crystal & symmetry & case & functional & remark & result & expt. \\
\hline
ordered In0.4Ga0.6P & I-4m2, #119 & (100) slab, d_slab = 7.9 Å & HSE06 & - & mean distance to the nearest neighbour 2.398 Å; distance between the film's outermost nuclei 6.737 Å; shortest distance between two atoms 2.327 Å & - \\
PtAg & P-3m1, #164 & (10-11) slab, d_slab = 9.3 Å & EAM (force field) & - & surface energy 1.7 J/m2 & - \\
HfGe3Si2N8 & R3m, #160 & - & TASK & - & computed widest gap near the Fermi level 2.953 eV; computed gap between filled and empty levels 2.953 eV & - \\
AsNbO4 & P-1 & Sn substituting for As, 1 in 6 & HSE06 & doubtful: it includes the strain energy of another functional's geometry & substitution energy 1.1 eV & - \\
RuRhCo & P3m1, #156 & Zn_Rh defect, substitution level 1/9 & GGA-PBEsol & - & lattice constant a 2.622 Å; lattice constant c 6.324 Å; mean distance from the doped site to its 12 nearest neighbours 2.643 Å; change in volume per atom -0.076 % & - \\
Ga6PAs5 & R3, #146 & neutral Vac_Ga defect (site 3 of 4), relative to the pure elements, supercell of 24 atoms & PBEsol+D3 & doubtful: it includes the strain energy of another functional's geometry & formation energy 3.4 eV & - \\
TiAuAl & P-6m2 & (11-20) surface, 10.9 Å film & MS-B86bl & - & density of states within about 0.2 eV of the Fermi level 0.985 states/eV per atom & - \\
Ti2Pd3In & P-3m1, #164 & - & GGA-PBEsol & - & density of states within about 0.4 eV of the Fermi level 0.955 states/eV per atom & - \\
In5Al2As6Sb & Cm & neutral H interstitial, 28-atom cell & GGA-PBEsol & doubtful: it relaxed to a cell whose proportions differ from the given one's by over 8% & computed gap between filled and empty levels 0.000 eV & - \\
Ti2Ag3 & P4/nmm, #129 & (110) slab, d_slab = 9.4 Å & r²SCAN & - & density of states within about 0.2 eV of the Fermi level 0.645 states/eV per atom; spin polarisation near the Fermi level 8.16 %; largest spin moment on one atom 1.346 μB & - \\
ordered SrMg0.5Zn0.5Bi2 & I-4m2, #119 & (100) slab, d_slab = 9.1 Å & r²SCAN+SOC & doubtful: it includes the strain energy of another functional's geometry & surface energy 0.5 J/m2 & - \\
HfZr2Se3Te3 & - & Br substituting for Te (site 3 of 3) in a sheet, 1 in 9 & r²SCAN & - & work function 4.9 eV & - \\
Ca2Pd2Au3 & C2/m, #12 & (001) slab, d_slab = 19.2 Å & GGA-PBEsol & - & computed band gap 0.0 eV & - \\
HfZrSe3Te & C2/m & sheet, 3 layers & LDA & doubtful & work function 5.4 eV & - \\
6R-TaS2 & R3m & I substituting for S (site 4 of 4), 1 in 16 & HSE06+D3(BJ) & doubtful: this method may have relaxed the cell to another structure than the given one & density of states within about 0.4 eV of the Fermi level 0.356 states/eV per atom & - \\
Hf3Sn2S2Se8 & P-3m1, #164 & Pb_Sn defect, substitution level 1/6 & HSE06+D3(BJ) & - & computed gap between filled and empty levels 0.542 eV & - \\
β-GaSe & P63/mmc & B substituting for Ga, 1 in 16 & PET-OMat-S+D3(BJ) (machine-learned potential) & - & substitution energy 1.7 eV & - \\
ordered CoIn0.2Al0.8 & P4/mmm, #123 & (101) slab, d_slab = 5.6 Å & HSE06 & doubtful: it includes the strain energy of another functional's geometry & surface energy 1.4 J/m2 & - \\
La4Ti3O12 & R-3, #148 & Mo_Ti defect (site 2 of 2), substitution level 1/6 & HSE06 & - & computed widest gap near the Fermi level 2.378 eV; computed gap between filled and empty levels 1.086 eV; net spin moment of the cell 2 μB & undoped La4Ti3O12 (R-3): band gap = 3.95 eV (powder, diffuse reflectance onset) \\
β1-Cu3Al & Fm-3m & Pd substituting for Al, 25% Pd & optB88-vdW & - & density of states within about 0.4 eV of the Fermi level 0.312 states/eV per atom & - \\
CoNi3Si8 & Fmmm, #69 & neutral Co_Si defect, periodic cell with 24 atoms & GGA-PBEsol & - & density of states within about 0.4 eV of the Fermi level 0.353 states/eV per atom; spin polarisation near the Fermi level -16.39 %; net spin moment of the cell 1.392 μB; largest spin moment on one atom 0.991 μB & - \\
sodium aluminum iodide & I-4, #82 & (100) slab, d_slab = 10.7 Å & HSE06 & - & computed band gap 4.9 eV & - \\
LaPtBi & P63mc & - & MACE-MPA-0 (machine-learned potential) & - & bulk modulus 63 GPa & - \\
In3N2P & P1, #1 & S_N defect (site 2 of 4), substitution level 1/16 & GGA-PBEsol & - & computed gap between filled and empty levels 0.000 eV & - \\